When orthorhombic BaMnF4 (space group Cmc21) is calculated with DFT (PBE), the magnetic moment per atom is 0.8 Bohr magnetons per atom. When BaCd2P2 (space group P-3m1) is calculated with PET-OMat-S (machine-learned potential), the average volume per atom is 26 Å3/atom. When orthorhombic CaMgAsI (space group Pmm2) is calculated with WC (remark: doubtful), the hole effective mass (harmonic mean over directions) is 1.905 m0. We ran DFT (PBE) on Ti2N2S (space group Cmc21) (at 8 GPa) and found that its calculated Eg is 0.0 eV. When Y3InN4 (space group Pm-3m) is calculated with DFT (r2SCAN), the G_Hill is 117.3 GPa, the E_VRH is 285.3 GPa, the single-crystal elastic constant C11 is 314.3 GPa, the single-crystal elastic constant C12 is 93.89 GPa and the single-crystal elastic constant C44 is 122.3 GPa. When orthorhombic Ba10InAl10Bi (space group Pmm2) (+0.8% equibiaxial strain in (001)) is calculated with DFT (PBEsol), the average volume per atom is 32 Å3/atom. When tetragonal MgWO4 (space group I41/amd) is calculated with DFT (PBE), the hole effective mass (harmonic mean over directions) is 3.220 m0. When cubic ScAg2Mg (space group Fm-3m) (-3.6% biaxial strain parallel to (110), zero out-of-plane strain) is calculated with WC, the mean density of states in a window of roughly ±0.2 eV centred on EF is 0.623 states/eV per atom and the Fermi-surface average of vF is 5.318 10⁵ m/s. When trigonal W2MoO9 (space group P-3m1) (uniaxially strained by +3% along [0001]) is calculated with HSE06@PBE, the calculated smallest valence-to-conduction band gap at the same k-point is 2.117 eV. When orthorhombic CoNiSi2 (space group Pmn21) (+2% equibiaxial strain in (100)) is calculated with PET-OMat-S (machine-learned potential), the strain energy is 4.896 meV per atom and the half-trace of the in-plane stress tensor (compression negative) is 3.311 GPa. When monoclinic In3GaP2As2 (space group Cm) (-0.8% equibiaxial strain in (010)) is calculated with PBE+D3 (remark: doubtful: the gap is so narrow that the bands may be crossed or inverted), the calculated Eg is 0.1 eV. We ran DFT (PBEsol) on trigonal Ni2In3 (space group P-3m1) (+0.5% equibiaxial strain in (11-20)) and found that its lattice parameter a is 4.355 Å, its lattice parameter c is 5.304 Å, its crystallographic density Dx is 8.846 g cm⁻³, its mean nearest-neighbour (NN) spacing is 2.619 Å, its smallest first-neighbour distance of indium is 2.615 Å and its longest In–X distance (X = first-shell neighbor) is 3.147 Å. As measured, unstrained Ni2In3 (δ', D5_13, P-3m1) has a = 4.387, c = 5.295 Å. When Ba3B6Ge2O16 (space group P-1) (+2% biaxial strain in the (001) plane, other dimensions held) is calculated with DFT (PBEsol), the calculated Eg is 4.2 eV. We ran GFN1-xTB (tight binding) on hexagonal BN (uniaxially strained by -2.4% along [11-20]) and found that its average volume per atom is 9 Å3/atom. Measurements on unstrained BN (P63/mmc) find a volume of 9.04 Å³/atom (diffraction). When hexagonal Sc2ZnGeO6 (space group P-6m2) is calculated with DFT (PBEsol), the hole effective mass (harmonic mean over directions) is 0.890 m0. When alpha-quartz GeO2 (space group P3121) is calculated with SevenNet-0 (machine-learned potential), the average volume per atom is 14 Å3/atom. When it is measured, the volume is 13.53 Å³/atom (diffraction).